Simulation summary

When LiSe2O2Cl in Imm2 (on the lattice of LiS2O2Cl) is calculated with PBEsol+D3, the effective mass of electrons is 0.87 m_e.
Experimentally, unstrained Sc (P63/mmc) has a highest zone-centre phonon of 230.5 cm⁻¹ (inelastic neutron scattering). We ran MACE-MPA-0 (machine-learned potential) on hcp Sc (+2.25% biaxial strain in the (10-10) plane) (remark: without LO-TO splitting) and found that its highest optical phonon frequency at Γ is 208 cm⁻¹.
We ran r²SCAN on Mg5ZnO6 in P4/mmm, no. 123 and found that its elastic constant C33 is 301.6 GPa and its elastic constant C44 is 143.6 GPa.
When K2Zn3P2I2 in Ima2, no. 46 is calculated with PET-OMAD-S (machine-learned potential) (remark: doubtful), the mean atomic volume is 28.0 A^3/atom.
We ran SCAN on rock-salt CrN (remark: not the ground state) and found that its magnetic moment per atom is 1.48 μB per atom.
When double perovskite MgGd2TiO6 is calculated with PBE+U, the ΔEf is -3.65 eV/atom.
When Au2MgSiS4 in I-42m, no. 121 (at 4 GPa) is calculated with PBEsol, the mean atomic volume is 19.9 A^3/atom.
When AuSe in Fm-3m, no. 225 is calculated with r²SCAN+rVV10 (remark: doubtful: it includes the strain energy of another functional's geometry), the ΔE relative to C2/m (form 1) is 140.4 meV/atom.
We ran PBEsol on TaSi4C5 in P3m1, no. 156 and found that its mean density of states in a window of roughly ±0.2 eV centred on EF is 0.269 states/eV per atom.
When CaBe2As2 in P-3m1 (+2% uniaxial strain along [0001]) is calculated with PET-OMAD-S+D3(BJ) (machine-learned potential) (remark: without LO-TO splitting), the highest optical phonon frequency at Γ is 472 cm⁻¹.
We ran PBEsol on orthorhombic MgGeN2 (+2% uniaxial strain along [010]) and found that its mean atomic volume is 11.8 A^3/atom.
We ran PET-OMat-S (machine-learned potential) on RuSi2 in Fm-3m, no. 225 and found that its mean atomic volume is 15.3 A^3/atom.
We ran PW91 on NbV2MoS6 in R3 and found that its magnetic moment per atom is 0.09 μB per atom.
We ran PBE on AlSb in Cmcm (-1.5% uniaxial strain along [010]) and found that its mean density of states in a window of roughly ±0.2 eV centred on EF is 0.382 states/eV per atom, its strain energy is 0.447 meV/atom and its uniaxial stress (tension positive) is -0.421 GPa.
We ran LDA (VWN) on Co5Pd2 in C2/m, no. 12 and found that its mean density of states in a window of roughly ±0.2 eV centred on EF is 1.069 states/eV per atom, its spin polarisation of the electronic states near the Fermi level is -67.84 % and its largest on-site spin moment is 1.772 μB.
We ran HSE06@PBE on a sheet of BiSbS3 and found that its CBM depth below vacuum is 4.83 eV.
When RbH8GaN4 in P4/n, no. 85 is calculated with PBE, the effective mass of electrons is 0.41 m_e.
When TiV in Cmmm, no. 65 is calculated with PBEsol, the theoretical bandgap energy is 0.00 eV.
We ran PBE+D3(BJ) on CuAlCl4 in P2/m, no. 10 (+2.4% uniaxial strain along [100], other dimensions held) and found that its effective mass of electrons is 0.48 m_e.
When GeSi5 in P3m1, no. 156 is calculated with PBEsol, the mean atomic volume is 20.5 A^3/atom.
When TaRuN2 in P-6, no. 174 is calculated with PBE, the ΔEf is -0.29 eV/atom.
When TiMo2NbS8 in P3m1 (+1% biaxial strain in the (0001) plane) is calculated with vdW-DF-C09, the theoretical bandgap energy is 0.00 eV.
When ZnSnN2 in R3m, no. 160 is calculated with PBE+D3, the theoretical bandgap energy is 0.00 eV.
We ran r²SCAN+rVV10 on GaBN2 in P-62m, no. 189 (at 1 GPa) and found that its lattice parameter a is 4.923 Å, its unit-cell parameter c is 6.266 Å, its density is 4.112 g/cm^3, its mean nearest-neighbour (NN) spacing is 1.558 Å, its shortest Ga–neighbor distance in the first coordination shell is 1.771 Å and its longest Ga–neighbour distance in the first coordination sphere is 1.911 Å.